crystal	space group	case	method	bulk modulus B_0 [GPa]	experimental value
Sr2Ru2O7	Fd-3m	-	r2SCAN	162	-
orthorhombic sodium beryllium selenide Na2BeSe2	Ibam, no. 72	-	r2SCAN	34	-
tetragonal LiSiBO4	I-4, no. 82	-	r2SCAN+rVV10	105	-
monoclinic K3YF6	-	-	r2SCAN	34	-
alpha-Bi2O3	-	-	r2SCAN	55	bulk modulus 85.4 GPa (alpha, monoclinic, powder, 300 K, high-pressure synchrotron XRD)
α-CdSO4	-	-	r2SCAN	69	-
Cu2InGaS4	I-4	-	r2SCAN+rVV10	83	-
alpha-B	R-3m, no. 166	-	r2SCAN+rVV10	217	B (phase not stated): bulk modulus 178 GPa (isothermal)
Pb4SnSe5	R-3m	-	r2SCAN+rVV10	55	-
monoclinic intermetallic Ca2RhCu3	Cm, no. 8	-	r2SCAN	75	-
ScZrSb	I4/mmm	no spin	r2SCAN	99	-
orthorhombic Sr2GaSbS5	Pnma, no. 62	-	r2SCAN+rVV10	39	-
monoclinic yttrium titanium nitride YTi4N6	C2, no. 5	-	r2SCAN	174	-
orthorhombic As2TeSe2	Pmn2_1, no. 31	-	r2SCAN	13	-
hexagonal gallium aluminum selenide Ga3AlSe4	P6_3mc, no. 186	-	r2SCAN+rVV10	32	-
monoclinic neptunium niobium oxide NpNbO4	C2/c, no. 15	-	r2SCAN	127	-